Relaxed structures from a DFT study of interstitial Ag in C (Fd-3m)

They can include metastable forms and reference structures, such as a clean host or a free molecule. Learned potentials proposed many of the starting structures, and made any amorphous part.

A periodic cell (AgC128, charge +3), relaxed in r2SCAN with forces of up to 0.48 eV/Å left:
129
Lattice="7.1195 -7.1195 0 7.1195 0 7.1195 0 -7.1195 7.1195" pbc="T T T"
C 3.096 -2.212 1.348
C 1.3 -0.442 1.325
C 6.687 -5.775 1.364
C 4.902 -3.99 1.359
C 7.54 -8.454 2.225
C 5.784 -6.668 2.238
C 4.007 -4.891 2.236
C 2.217 -3.109 2.241
C 6.666 -7.558 3.121
C 4.896 -5.781 3.123
C 8.434 -5.78 3.129
C 3.112 -4.011 3.117
C 6.689 -4.01 3.123
C 4.937 -2.301 3.078
C 1.301 -2.234 3.119
C 2.883 -0.505 3.055
C 7.576 -10.213 4.018
C 9.281 -8.488 4.005
C 5.784 -8.442 4.011
C 4.008 -6.67 4.009
C 7.552 -6.667 4.013
C 2.23 -4.893 4.011
C 5.788 -4.893 4.01
C 4.003 -3.138 3.992
C 4.791 -0.764 4.658
C 6.688 -9.314 4.905
C 4.896 -7.556 4.898
C 8.434 -7.551 4.899
C 3.119 -5.782 4.897
C 6.669 -5.777 4.902
C 1.352 -3.992 4.903
C 4.897 -4.009 4.894
C 8.427 -3.965 4.927
C 3.082 -2.262 4.88
C 6.703 -2.244 4.901
C 9.967 -5.562 5.121
C 11.097 -8.511 5.739
C 7.628 -11.965 5.833
C 5.811 -10.17 5.83
C 9.346 -10.238 5.786
C 4.007 -8.444 5.787
C 7.575 -8.438 5.792
C 2.229 -6.668 5.786
C 5.788 -6.669 5.786
C 9.319 -6.665 5.805
C 4.008 -4.894 5.784
C 7.55 -4.881 5.798
C 5.789 -3.119 5.782
C 6.697 -11.096 6.703
C 4.902 -9.32 6.689
C 8.472 -9.335 6.675
C 3.112 -7.563 6.667
C 6.689 -7.555 6.669
C 10.256 -7.551 6.66
C 1.351 -5.777 6.687
C 4.897 -5.785 6.67
C 8.428 -5.751 6.714
C 3.12 -4.006 6.673
C 6.665 -3.996 6.683
C 4.895 -2.23 6.661
C 8.44 -2.202 6.688
C 6.696 -0.457 6.705
C 12.047 -5.737 6.825
C 10.18 -3.903 6.776
C 5.813 -8.465 7.538
C 4.003 -6.687 7.54
C 7.575 -13.781 7.585
C 5.811 -11.969 7.628
C 9.345 -12.012 7.559
C 4.014 -10.192 7.607
C 7.592 -10.218 7.58
C 11.13 -10.237 7.561
C 12.892 -8.454 7.567
C 2.216 -8.438 7.569
C 9.366 -8.448 7.56
C 7.581 -6.671 7.564
C 11.132 -6.67 7.594
C 5.789 -4.897 7.56
C 9.325 -4.87 7.607
C 7.554 -3.106 7.572
C 4.938 -7.601 8.377
C 3.081 -5.799 8.416
C 6.704 -5.779 8.434
C 4.894 -4.017 8.448
C 8.472 -11.124 8.464
C 6.698 -9.344 8.454
C 10.252 -9.344 8.455
C 8.477 -7.559 8.451
C 12.018 -7.564 8.468
C 10.232 -5.776 8.472
C 8.44 -3.991 8.477
C 6.657 -2.224 8.456
C 5.862 -6.722 9.239
C 9.28 -13.794 9.309
C 11.097 -12.06 9.286
C 5.813 -10.26 9.334
C 12.892 -10.233 9.345
C 4.086 -8.508 9.29
C 7.599 -8.459 9.339
C 11.129 -8.449 9.349
C 7.576 -12.007 9.36
C 9.366 -10.239 9.351
C 9.352 -6.67 9.352
C 7.57 -4.891 9.351
C 4.789 -6.023 9.909
C 10.257 -11.139 10.248
C 8.477 -9.348 10.239
C 12.018 -9.331 10.234
C 6.707 -7.578 10.219
C 10.241 -7.559 10.239
C 8.464 -5.78 10.237
C 6.698 -3.974 10.222
C 4.098 -7.231 10.567
C 9.319 -11.994 11.135
C 7.58 -10.235 11.126
C 11.132 -10.206 11.129
C 5.863 -8.557 11.076
C 9.352 -8.448 11.128
C 7.588 -6.668 11.132
C 13.092 -11.823 11.229
Ag 11.751 -13.1 11.807
C 10.232 -9.327 12.022
C 8.464 -7.562 12.019
C 12.05 -10.973 12.062
C 6.793 -5.736 12.063
C 9.325 -10.193 12.928
C 7.569 -8.447 12.907
C 13.087 -13.691 13.093
C 11.041 -11.846 13.08

A periodic cell (AgC128, charge -1), relaxed in r2SCAN with forces of up to 0.44 eV/Å left:
129
Lattice="7.1195 -7.1195 0 7.1195 0 7.1195 0 -7.1195 7.1195" pbc="T T T"
C 1.338 -0.451 1.34
C 6.68 -5.78 1.353
C 4.909 -3.997 1.362
C 3.127 -2.22 1.353
C 7.553 -8.442 2.236
C 5.762 -6.663 2.225
C 3.995 -4.888 2.249
C 2.22 -3.073 2.279
C 6.669 -7.576 3.09
C 4.843 -5.779 3.103
C 8.48 -5.791 3.106
C 3.109 -3.99 3.141
C 6.639 -3.998 3.114
C 1.338 -2.211 3.126
C 4.895 -2.223 3.125
C 3.15 -0.464 3.088
C 7.565 -10.215 4.029
C 9.347 -8.476 3.973
C 5.778 -8.449 4.018
C 3.98 -6.682 4.025
C 7.537 -6.712 3.956
C 2.221 -4.885 4.033
C 5.714 -4.931 3.966
C 3.991 -3.107 4.022
C 6.486 -5.979 4.714
C 10.461 -5.897 4.739
C 8.474 -7.604 4.81
C 6.682 -9.323 4.913
C 4.862 -7.591 4.922
C 3.103 -5.785 4.918
C 1.332 -3.994 4.916
C 4.856 -3.994 4.911
C 3.107 -2.212 4.9
C 6.628 -2.202 4.904
C 4.928 -0.456 4.889
C 9.119 -4.384 5.119
C 9.491 -6.762 5.515
Ag 7.381 -4.509 5.589
C 7.568 -12.01 5.806
C 5.803 -10.221 5.804
C 9.337 -10.219 5.798
C 4 -8.47 5.799
C 7.587 -8.423 5.785
C 11.096 -8.417 5.793
C 2.218 -6.681 5.804
C 5.752 -6.692 5.769
C 3.986 -4.885 5.803
C 5.672 -3.027 5.848
C 8.879 -5.594 5.876
C 10.213 -7.521 6.643
C 6.687 -11.114 6.695
C 4.92 -9.331 6.697
C 8.453 -9.322 6.685
C 3.116 -7.572 6.686
C 6.702 -7.514 6.673
C 1.337 -5.784 6.693
C 4.886 -5.773 6.685
C 12.051 -5.79 6.695
C 3.098 -3.991 6.693
C 8.454 -2.256 6.688
C 4.813 -2.156 6.692
C 6.678 -0.448 6.694
C 10.329 -3.991 6.784
C 6.397 -3.768 6.94
C 8.385 -5.575 7.103
C 7.565 -13.794 7.58
C 5.8 -12.007 7.588
C 9.339 -12.008 7.58
C 4.054 -10.221 7.615
C 7.569 -10.219 7.581
C 11.082 -10.206 7.591
C 2.225 -8.466 7.57
C 5.815 -8.429 7.568
C 9.321 -8.413 7.566
C 12.871 -8.423 7.585
C 4.006 -6.673 7.568
C 11.096 -6.637 7.565
C 5.716 -4.858 7.636
C 7.515 -3.058 7.649
C 7.557 -6.631 7.652
C 9.362 -4.783 7.768
C 8.453 -11.117 8.473
C 6.683 -9.334 8.472
C 10.204 -9.319 8.473
C 4.914 -7.555 8.455
C 8.442 -7.553 8.496
C 11.987 -7.539 8.463
C 3.121 -5.782 8.457
C 6.647 -5.758 8.506
C 10.235 -5.752 8.516
C 4.849 -3.993 8.5
C 6.657 -2.174 8.504
C 8.449 -3.919 8.565
C 9.356 -13.803 9.334
C 11.134 -12.006 9.345
C 5.778 -10.234 9.35
C 4.018 -8.458 9.333
C 7.569 -12.005 9.366
C 9.332 -10.232 9.37
C 12.888 -10.218 9.377
C 7.573 -8.458 9.375
C 11.106 -8.443 9.362
C 5.803 -6.662 9.351
C 9.338 -6.67 9.385
C 7.555 -4.866 9.397
C 10.281 -11.125 10.208
C 4.946 -5.789 10.211
C 8.431 -9.369 10.283
C 12.011 -9.333 10.257
C 6.682 -7.563 10.253
C 10.217 -7.573 10.267
C 8.451 -5.773 10.269
C 6.674 -3.985 10.27
C 11.254 -13.852 11.045
C 9.548 -12.096 11.031
C 12.921 -12.011 11.138
C 7.448 -10.204 11.115
C 11.142 -10.237 11.135
C 5.783 -8.448 11.141
C 7.57 -6.678 11.147
C 9.332 -8.481 11.161
C 12.046 -11.12 12.032
C 10.255 -9.364 12.044
C 8.45 -7.579 12.04
C 6.688 -5.784 12.032
C 12.924 -13.802 12.917
C 11.211 -12.047 12.916
C 7.558 -8.473 12.921
C 9.48 -10.279 12.97

A periodic cell (AgC128, charge -1, net moment 2 μB), relaxed in r2SCAN with forces of up to 0.42 eV/Å left:
129
Lattice="7.1195 -7.1195 0 7.1195 0 7.1195 0 -7.1195 7.1195" pbc="T T T"
C 1.338 -0.449 1.342
C 6.68 -5.781 1.353
C 4.907 -3.996 1.361
C 3.127 -2.218 1.357
C 7.555 -8.442 2.238
C 5.762 -6.667 2.225
C 3.997 -4.886 2.253
C 2.218 -3.073 2.28
C 6.664 -7.576 3.094
C 4.84 -5.783 3.102
C 8.478 -5.779 3.115
C 3.107 -3.987 3.145
C 6.635 -3.981 3.091
C 1.338 -2.209 3.131
C 4.893 -2.218 3.123
C 3.145 -0.458 3.091
C 7.566 -10.218 4.029
C 5.775 -8.454 4.019
C 9.345 -8.47 3.978
C 3.978 -6.683 4.026
C 7.545 -6.708 3.967
C 2.218 -4.886 4.032
C 5.7 -4.924 3.96
C 3.989 -3.101 4.022
C 6.459 -5.999 4.714
C 8.475 -7.598 4.823
C 10.457 -5.895 4.751
C 6.682 -9.326 4.914
C 4.859 -7.594 4.922
C 3.1 -5.784 4.919
C 1.334 -3.992 4.919
C 4.848 -3.99 4.912
C 3.105 -2.211 4.902
C 6.63 -2.189 4.887
C 4.922 -0.453 4.89
C 9.146 -4.395 5.173
Ag 7.354 -4.469 5.393
C 9.481 -6.749 5.533
C 7.567 -12.008 5.806
C 5.8 -10.222 5.805
C 9.338 -10.218 5.802
C 3.997 -8.469 5.802
C 7.584 -8.425 5.788
C 11.1 -8.423 5.794
C 2.217 -6.68 5.805
C 5.746 -6.697 5.782
C 3.986 -4.887 5.803
C 5.688 -3.039 5.847
C 8.853 -5.576 5.894
C 10.217 -7.525 6.647
C 6.686 -11.114 6.696
C 4.917 -9.331 6.699
C 8.453 -9.321 6.686
C 3.112 -7.571 6.689
C 6.703 -7.519 6.68
C 1.335 -5.783 6.694
C 4.887 -5.771 6.689
C 12.053 -5.791 6.698
C 3.1 -3.993 6.694
C 8.455 -2.254 6.69
C 4.825 -2.164 6.692
C 6.679 -0.452 6.693
C 10.331 -3.989 6.796
C 6.444 -3.804 6.92
C 8.414 -5.626 7.133
C 7.564 -13.795 7.58
C 5.799 -12.009 7.589
C 9.338 -12.007 7.581
C 4.053 -10.22 7.621
C 7.569 -10.218 7.58
C 11.092 -10.211 7.589
C 2.223 -8.465 7.574
C 5.809 -8.428 7.569
C 9.326 -8.417 7.569
C 12.877 -8.431 7.584
C 4.004 -6.671 7.57
C 11.101 -6.642 7.569
C 5.734 -4.862 7.625
C 7.531 -3.075 7.637
C 7.555 -6.641 7.661
C 9.37 -4.788 7.781
C 8.454 -11.115 8.472
C 6.68 -9.331 8.467
C 10.213 -9.325 8.471
C 4.911 -7.551 8.458
C 8.444 -7.557 8.495
C 11.99 -7.547 8.464
C 3.119 -5.78 8.46
C 6.652 -5.761 8.507
C 10.243 -5.758 8.525
C 4.858 -3.999 8.496
C 6.664 -2.185 8.498
C 8.454 -3.928 8.566
C 9.351 -13.798 9.34
C 11.132 -12.005 9.346
C 5.77 -10.231 9.339
C 4.014 -8.453 9.337
C 7.564 -12.002 9.363
C 9.335 -10.23 9.367
C 12.892 -10.222 9.373
C 7.575 -8.448 9.364
C 11.107 -8.446 9.365
C 5.801 -6.659 9.353
C 9.34 -6.673 9.388
C 7.557 -4.869 9.399
C 10.279 -11.123 10.215
C 6.681 -7.56 10.249
C 4.941 -5.788 10.214
C 8.428 -9.355 10.262
C 12.011 -9.339 10.256
C 10.216 -7.575 10.27
C 8.451 -5.778 10.271
C 6.673 -3.987 10.27
C 11.246 -13.85 11.051
C 9.549 -12.087 11.054
C 12.921 -12.012 11.141
C 7.441 -10.154 11.052
C 11.139 -10.236 11.14
C 5.777 -8.438 11.14
C 7.567 -6.677 11.149
C 9.331 -8.482 11.159
C 12.044 -11.123 12.035
C 10.249 -9.364 12.049
C 8.452 -7.578 12.039
C 6.686 -5.784 12.036
C 12.923 -13.804 12.92
C 11.212 -12.048 12.924
C 7.559 -8.473 12.915
C 9.474 -10.274 12.984

A periodic cell (AgC128, charge +2, net moment 1 μB), relaxed in r2SCAN with forces of up to 0.50 eV/Å left:
129
Lattice="7.1195 -7.1195 0 7.1195 0 7.1195 0 -7.1195 7.1195" pbc="T T T"
Ag 6.534 -6.568 0.515
C 4.774 -3.917 1.338
C 3.092 -2.226 1.325
C 1.493 -0.474 1.393
C 6.554 -5.166 1.981
C 7.561 -8.431 2.221
C 3.937 -4.888 2.236
C 2.196 -3.114 2.218
C 5.736 -6.586 2.439
C 8.573 -5.858 3.111
C 6.431 -4.071 3.055
C 3.068 -4.004 3.122
C 1.32 -2.222 3.113
C 4.852 -2.221 3.105
C 3.179 -0.49 3.143
C 6.674 -7.546 3.154
C 4.774 -5.786 3.21
C 7.553 -10.237 4.007
C 5.778 -8.46 4.013
C 9.34 -8.463 4.006
C 3.94 -6.7 4.033
C 7.583 -6.673 4.005
C 2.194 -4.907 4.011
C 3.968 -3.12 4.007
C 5.674 -4.9 4.056
C 8.435 -4.046 4.849
C 6.64 -2.321 4.804
C 4.85 -0.482 4.841
C 6.67 -9.346 4.896
C 4.879 -7.576 4.896
C 8.456 -7.569 4.897
C 3.092 -5.801 4.898
C 6.661 -5.785 4.885
C 10.239 -5.798 4.889
C 1.32 -4.012 4.903
C 4.851 -4.02 4.907
C 3.086 -2.237 4.89
C 7.559 -12.024 5.812
C 5.777 -10.229 5.781
C 9.34 -10.24 5.784
C 3.998 -8.468 5.776
C 7.561 -8.461 5.784
C 11.095 -8.474 5.771
C 2.238 -6.698 5.775
C 5.782 -6.688 5.774
C 9.338 -6.681 5.781
C 4.004 -4.906 5.777
C 7.552 -4.91 5.766
C 5.76 -3.155 5.761
C 6.493 -0.764 6.365
C 3.178 -3.983 6.637
C 4.851 -2.282 6.646
C 6.668 -11.09 6.695
C 4.878 -9.348 6.668
C 8.454 -9.349 6.676
C 3.13 -7.579 6.665
C 6.671 -7.576 6.669
C 10.215 -7.576 6.668
C 4.908 -5.796 6.663
C 8.441 -5.796 6.664
C 11.931 -5.762 6.669
C 1.493 -5.735 6.655
C 6.669 -4.022 6.658
C 10.198 -4.007 6.656
C 8.447 -2.252 6.653
C 9.508 -11.937 7.507
C 3.938 -10.211 7.544
C 12.86 -8.571 7.515
C 2.239 -8.469 7.547
C 7.559 -3.131 7.547
C 5.716 -11.806 7.639
C 7.58 -10.243 7.572
C 11.135 -10.245 7.556
C 5.783 -8.472 7.555
C 9.338 -8.464 7.563
C 4.041 -6.692 7.555
C 7.556 -6.688 7.557
C 11.069 -6.672 7.571
C 5.792 -4.907 7.556
C 9.316 -4.901 7.554
C 8.272 -13.44 7.933
C 8.568 -11.137 8.39
C 10.24 -9.354 8.445
C 4.909 -7.584 8.449
C 8.441 -7.582 8.448
C 6.676 -5.797 8.448
C 4.92 -4.006 8.448
C 8.438 -4.012 8.447
C 6.681 -2.239 8.434
C 6.66 -9.363 8.459
C 11.944 -7.57 8.478
C 3.226 -5.785 8.461
C 10.19 -5.786 8.459
C 7.975 -12.39 8.982
C 9.366 -10.254 9.331
C 5.675 -10.193 9.343
C 12.913 -10.235 9.343
C 4.005 -8.468 9.339
C 7.551 -8.48 9.333
C 5.792 -6.69 9.339
C 9.316 -6.691 9.343
C 7.556 -4.905 9.34
C 9.511 -13.86 9.427
C 11.176 -12.013 9.351
C 11.104 -8.468 9.357
C 10.258 -11.136 10.228
C 8.434 -9.396 10.198
C 12.02 -9.347 10.233
C 6.67 -7.589 10.222
C 10.199 -7.587 10.236
C 4.919 -5.797 10.239
C 8.438 -5.799 10.232
C 6.677 -4.01 10.233
C 7.531 -10.344 11.021
C 11.134 -13.81 11.119
C 9.366 -12.034 11.11
C 12.913 -12.02 11.126
C 11.129 -10.242 11.12
C 5.759 -8.485 11.088
C 9.321 -8.492 11.108
C 7.559 -6.697 11.113
C 12.018 -11.129 12.013
C 10.225 -9.362 12.002
C 8.446 -7.592 11.993
C 6.679 -5.811 12.003
C 12.858 -13.854 12.785
C 7.577 -8.544 12.823
C 11.1 -12.005 12.89
C 9.32 -10.255 12.872

A periodic cell (AgC128, charge +1), relaxed in r2SCAN with forces of up to 0.71 eV/Å left:
129
Lattice="7.1195 -7.1195 0 7.1195 0 7.1195 0 -7.1195 7.1195" pbc="T T T"
Ag 6.479 -6.558 0.553
C 4.779 -3.916 1.339
C 3.094 -2.225 1.323
C 1.503 -0.462 1.398
C 6.567 -5.145 1.994
C 7.569 -8.429 2.213
C 3.94 -4.89 2.236
C 2.197 -3.113 2.218
C 5.735 -6.593 2.449
C 8.575 -5.864 3.102
C 6.434 -4.065 3.062
C 3.071 -4.005 3.121
C 1.321 -2.222 3.112
C 4.855 -2.216 3.109
C 3.182 -0.485 3.145
C 6.675 -7.551 3.153
C 4.778 -5.786 3.211
C 7.555 -10.237 4.007
C 5.779 -8.462 4.012
C 9.343 -8.463 4.007
C 3.941 -6.699 4.032
C 7.584 -6.675 4
C 2.196 -4.907 4.012
C 3.97 -3.119 4.006
C 5.674 -4.896 4.059
C 8.437 -4.046 4.847
C 6.654 -2.314 4.811
C 4.851 -0.472 4.841
C 6.669 -9.349 4.895
C 4.88 -7.577 4.895
C 8.455 -7.569 4.895
C 3.093 -5.802 4.9
C 6.663 -5.784 4.883
C 10.236 -5.799 4.885
C 1.321 -4.013 4.904
C 4.855 -4.015 4.911
C 3.09 -2.235 4.891
C 7.568 -12.032 5.815
C 5.778 -10.231 5.781
C 9.342 -10.238 5.782
C 3.998 -8.468 5.776
C 7.562 -8.463 5.782
C 11.098 -8.472 5.773
C 2.24 -6.694 5.778
C 5.783 -6.688 5.773
C 9.336 -6.682 5.779
C 4.005 -4.904 5.777
C 7.553 -4.91 5.765
C 5.763 -3.151 5.763
C 6.522 -0.724 6.401
C 3.181 -3.98 6.641
C 6.673 -11.092 6.692
C 8.455 -9.351 6.676
C 4.879 -9.348 6.667
C 3.13 -7.579 6.666
C 6.672 -7.578 6.667
C 10.212 -7.577 6.667
C 4.909 -5.796 6.662
C 8.441 -5.796 6.663
C 11.926 -5.766 6.654
C 1.504 -5.728 6.665
C 6.672 -4.019 6.657
C 10.198 -4.006 6.654
C 4.851 -2.283 6.654
C 8.446 -2.244 6.652
C 9.51 -11.941 7.491
C 3.941 -10.212 7.545
C 12.851 -8.578 7.501
C 7.56 -3.127 7.549
C 5.724 -11.797 7.641
C 7.582 -10.246 7.57
C 11.132 -10.246 7.551
C 2.24 -8.467 7.551
C 5.784 -8.472 7.556
C 9.336 -8.466 7.562
C 4.042 -6.691 7.554
C 7.557 -6.688 7.556
C 11.063 -6.674 7.569
C 5.794 -4.905 7.555
C 9.317 -4.899 7.554
C 8.208 -13.459 7.909
C 8.572 -11.145 8.382
C 10.236 -9.359 8.445
C 4.91 -7.583 8.449
C 8.441 -7.582 8.449
C 6.676 -5.797 8.448
C 4.919 -4.007 8.447
C 8.438 -4.011 8.446
C 6.679 -2.233 8.433
C 6.662 -9.363 8.46
C 11.93 -7.589 8.473
C 3.22 -5.789 8.456
C 10.19 -5.786 8.458
C 7.977 -12.399 8.969
C 11.173 -12.018 9.346
C 9.364 -10.261 9.327
C 5.676 -10.189 9.348
C 12.915 -10.235 9.341
C 4.006 -8.468 9.341
C 7.552 -8.48 9.334
C 5.793 -6.69 9.339
C 9.316 -6.691 9.345
C 7.555 -4.904 9.34
C 9.511 -13.873 9.423
C 11.098 -8.474 9.358
C 10.258 -11.138 10.225
C 8.436 -9.398 10.198
C 12.019 -9.35 10.231
C 6.672 -7.587 10.225
C 10.199 -7.59 10.238
C 4.919 -5.798 10.237
C 8.438 -5.798 10.233
C 6.677 -4.01 10.235
C 7.529 -10.344 11.02
C 11.132 -13.813 11.118
C 9.364 -12.037 11.103
C 12.914 -12.023 11.128
C 11.13 -10.244 11.118
C 5.763 -8.482 11.093
C 9.32 -8.491 11.111
C 7.56 -6.696 11.117
C 12.018 -11.132 12.012
C 10.226 -9.363 12
C 8.445 -7.592 12
C 6.678 -5.812 12.009
C 12.851 -13.863 12.783
C 7.569 -8.543 12.821
C 11.096 -12.005 12.888
C 9.32 -10.252 12.873

A periodic cell (AgC128, net moment 1 μB), relaxed in r2SCAN with forces of up to 0.33 eV/Å left:
129
Lattice="7.1195 -7.1195 0 7.1195 0 7.1195 0 -7.1195 7.1195" pbc="T T T"
Ag 6.366 -6.306 0.377
C 3.094 -2.23 1.321
C 4.797 -3.898 1.375
C 1.47 -0.461 1.391
C 6.616 -5.028 2.007
C 7.563 -8.431 2.205
C 3.955 -4.896 2.229
C 2.198 -3.12 2.217
C 5.738 -6.605 2.395
C 6.674 -7.545 3.127
C 8.572 -5.862 3.093
C 3.075 -4.015 3.118
C 6.453 -4.024 3.108
C 1.316 -2.227 3.107
C 4.849 -2.205 3.122
C 3.166 -0.489 3.129
C 4.797 -5.794 3.192
C 7.553 -10.243 4.006
C 5.781 -8.462 4.005
C 9.335 -8.47 3.999
C 3.95 -6.7 4.028
C 7.579 -6.674 3.987
C 2.198 -4.911 4.011
C 3.967 -3.125 4.007
C 5.683 -4.896 4.06
C 6.659 -2.3 4.829
C 4.838 -0.513 4.804
C 6.668 -9.353 4.896
C 4.883 -7.58 4.894
C 8.445 -7.575 4.885
C 3.095 -5.805 4.901
C 6.663 -5.786 4.879
C 10.219 -5.803 4.867
C 1.317 -4.019 4.903
C 4.855 -4.02 4.913
C 8.44 -4.046 4.852
C 3.081 -2.249 4.887
C 7.567 -12.029 5.822
C 5.783 -10.239 5.8
C 9.34 -10.247 5.781
C 4.002 -8.472 5.78
C 7.562 -8.466 5.781
C 11.087 -8.493 5.763
C 2.236 -6.696 5.785
C 5.785 -6.69 5.772
C 9.325 -6.691 5.769
C 4.006 -4.906 5.778
C 7.555 -4.912 5.765
C 5.765 -3.149 5.77
C 6.517 -0.706 6.449
C 11.825 -5.941 6.518
C 3.18 -3.988 6.642
C 6.706 -11.049 6.728
C 4.885 -9.353 6.675
C 8.466 -9.346 6.678
C 3.128 -7.582 6.669
C 6.673 -7.579 6.667
C 10.185 -7.61 6.661
C 4.91 -5.798 6.662
C 8.441 -5.8 6.661
C 1.494 -5.738 6.682
C 6.674 -4.02 6.659
C 10.215 -4.024 6.658
C 4.859 -2.277 6.662
C 8.45 -2.248 6.655
C 9.51 -11.954 7.494
C 12.856 -8.546 7.52
C 11.04 -6.723 7.532
C 3.957 -10.225 7.551
C 7.619 -10.215 7.573
C 11.135 -10.248 7.551
C 2.232 -8.467 7.552
C 5.788 -8.47 7.563
C 9.332 -8.475 7.558
C 4.041 -6.695 7.554
C 7.559 -6.691 7.557
C 5.794 -4.907 7.555
C 9.324 -4.908 7.552
C 7.56 -3.127 7.55
C 8.122 -13.475 7.919
C 5.92 -11.633 7.867
C 8.596 -11.144 8.386
C 10.242 -9.359 8.447
C 8.447 -7.582 8.45
C 6.677 -5.799 8.448
C 10.207 -5.798 8.441
C 4.918 -4.01 8.448
C 8.441 -4.016 8.444
C 6.676 -2.229 8.434
C 6.672 -9.347 8.475
C 4.908 -7.585 8.45
C 11.955 -7.59 8.458
C 3.213 -5.797 8.452
C 7.985 -12.393 8.978
C 11.171 -12.024 9.344
C 9.374 -10.258 9.333
C 12.915 -10.238 9.34
C 4 -8.469 9.341
C 7.558 -8.47 9.341
C 5.794 -6.692 9.339
C 9.327 -6.691 9.341
C 7.558 -4.908 9.34
C 9.494 -13.877 9.409
C 5.672 -10.157 9.395
C 11.108 -8.472 9.353
C 10.261 -11.142 10.229
C 8.44 -9.394 10.206
C 12.018 -9.355 10.233
C 6.672 -7.588 10.23
C 10.206 -7.592 10.237
C 4.913 -5.804 10.234
C 8.442 -5.804 10.233
C 6.675 -4.015 10.233
C 7.53 -10.325 11.046
C 11.119 -13.827 11.101
C 9.356 -12.042 11.096
C 12.911 -12.03 11.126
C 11.135 -10.252 11.126
C 5.757 -8.491 11.09
C 9.323 -8.491 11.117
C 7.557 -6.697 11.121
C 12.023 -11.147 12.024
C 10.231 -9.367 12.006
C 8.443 -7.593 12.011
C 6.658 -5.825 12.002
C 12.797 -13.924 12.737
C 7.558 -8.532 12.847
C 11.096 -12.037 12.879
C 9.329 -10.261 12.879

A periodic cell (AgC128, charge -1), relaxed in r2SCAN with forces of up to 0.36 eV/Å left:
129
Lattice="7.1195 -7.1195 0 7.1195 0 7.1195 0 -7.1195 7.1195" pbc="T T T"
Ag 6.339 -6.231 0.281
C 3.094 -2.232 1.32
C 4.811 -3.906 1.38
C 1.454 -0.449 1.384
C 6.632 -5.008 2.021
C 7.56 -8.429 2.2
C 3.958 -4.899 2.224
C 2.198 -3.121 2.216
C 5.747 -6.592 2.38
C 6.67 -7.54 3.119
C 8.575 -5.86 3.094
C 3.076 -4.019 3.114
C 6.457 -4.019 3.126
C 1.312 -2.226 3.104
C 4.848 -2.207 3.123
C 3.16 -0.488 3.124
C 4.803 -5.795 3.189
C 7.554 -10.242 4.004
C 5.782 -8.461 4.005
C 9.333 -8.472 3.997
C 3.952 -6.697 4.027
C 7.577 -6.673 3.983
C 2.2 -4.912 4.009
C 3.965 -3.129 4.006
C 5.683 -4.894 4.065
C 6.665 -2.3 4.833
C 4.834 -0.526 4.79
C 6.668 -9.355 4.898
C 4.883 -7.58 4.895
C 8.443 -7.574 4.882
C 3.094 -5.807 4.903
C 6.664 -5.785 4.88
C 10.216 -5.802 4.863
C 1.32 -4.018 4.897
C 4.853 -4.021 4.917
C 8.441 -4.045 4.854
C 3.079 -2.254 4.886
C 7.574 -12.022 5.816
C 5.787 -10.243 5.809
C 9.34 -10.249 5.779
C 4.003 -8.473 5.783
C 7.563 -8.466 5.78
C 11.083 -8.501 5.759
C 2.232 -6.693 5.792
C 5.787 -6.69 5.773
C 9.323 -6.696 5.769
C 4.004 -4.905 5.78
C 7.555 -4.912 5.768
C 5.764 -3.147 5.773
C 11.805 -5.982 6.492
C 6.51 -0.709 6.464
C 3.179 -3.988 6.645
C 6.718 -11.04 6.742
C 4.886 -9.357 6.678
C 8.471 -9.344 6.678
C 3.126 -7.582 6.671
C 6.674 -7.581 6.668
C 10.181 -7.617 6.664
C 4.909 -5.8 6.663
C 8.443 -5.802 6.66
C 1.492 -5.736 6.69
C 6.673 -4.02 6.66
C 10.221 -4.029 6.659
C 4.858 -2.276 6.667
C 8.448 -2.246 6.655
C 9.509 -11.955 7.495
C 11.133 -10.248 7.55
C 12.853 -8.539 7.52
C 11.037 -6.735 7.521
C 3.964 -10.234 7.556
C 7.63 -10.207 7.573
C 2.226 -8.463 7.555
C 5.789 -8.473 7.566
C 9.332 -8.479 7.555
C 4.04 -6.696 7.556
C 7.56 -6.691 7.557
C 5.794 -4.908 7.556
C 9.327 -4.91 7.551
C 7.558 -3.126 7.551
C 8.089 -13.458 7.928
C 5.971 -11.61 7.914
C 8.604 -11.14 8.39
C 10.245 -9.358 8.448
C 8.448 -7.584 8.449
C 11.966 -7.584 8.45
C 6.676 -5.801 8.448
C 10.21 -5.804 8.436
C 4.916 -4.01 8.448
C 8.442 -4.018 8.443
C 6.672 -2.225 8.433
C 6.676 -9.346 8.48
C 4.907 -7.588 8.451
C 3.211 -5.797 8.452
C 7.992 -12.39 8.982
C 11.17 -12.025 9.344
C 9.379 -10.256 9.336
C 12.915 -10.237 9.339
C 3.998 -8.472 9.342
C 7.561 -8.47 9.345
C 5.792 -6.694 9.34
C 9.329 -6.693 9.339
C 7.558 -4.909 9.34
C 9.487 -13.879 9.404
C 5.671 -10.157 9.405
C 11.112 -8.469 9.351
C 10.263 -11.142 10.232
C 8.442 -9.394 10.212
C 12.02 -9.354 10.234
C 6.671 -7.59 10.23
C 10.209 -7.591 10.237
C 4.91 -5.805 10.233
C 8.442 -5.805 10.232
C 6.673 -4.016 10.233
C 11.114 -13.832 11.096
C 9.355 -12.043 11.096
C 12.911 -12.033 11.125
C 7.528 -10.324 11.054
C 11.139 -10.253 11.13
C 5.756 -8.497 11.088
C 9.324 -8.489 11.121
C 7.556 -6.699 11.121
C 12.024 -11.153 12.031
C 10.231 -9.369 12.009
C 8.44 -7.593 12.017
C 6.653 -5.83 11.994
C 12.78 -13.947 12.72
C 11.095 -12.051 12.878
C 9.331 -10.262 12.884
C 7.546 -8.532 12.853
